Simulation summary

Compound, Space group, Case, experimental value, Functional, Remark, Result
TaSiC2, #156, -, -, PET-OMAD-S (machine-learned potential), without LO-TO splitting, top zone-centre optical mode 721 cm^-1
CrB-type calcium monosilicide, -, (001) in-plane biaxial strain of +0.8%, "unstrained CaSi (Cmcm): resistivity = 282 μΩ cm (polycrystal, 273 K)", DFT-PBEsol, -, bulk resistivity at room temperature 33.3 micro-ohm cm
D022 titanium trialuminide, -, "+1.5% biaxial strain parallel to (001), zero out-of-plane strain", -, DFT-PBEsol, -, resistivity–mean free path product in the basal plane 14.26 10⁻¹⁶ Ω m²; ρλ figure of merit for c-axis transport 14.89 10⁻¹⁶ Ω m²; strain energy 6.348 meV per atom; mean in-plane normal stress in the tension-positive convention 4.067 GPa
aluminum, -, (110) in-plane biaxial strain of +1%, unstrained Al (Fm-3m): volume = 16.60 Å³/atom (diffraction), PBE+D3(BJ), "doubtful: the k-mesh, or the interpolation on it, may be too coarse", volume 16.0 Å³ per atom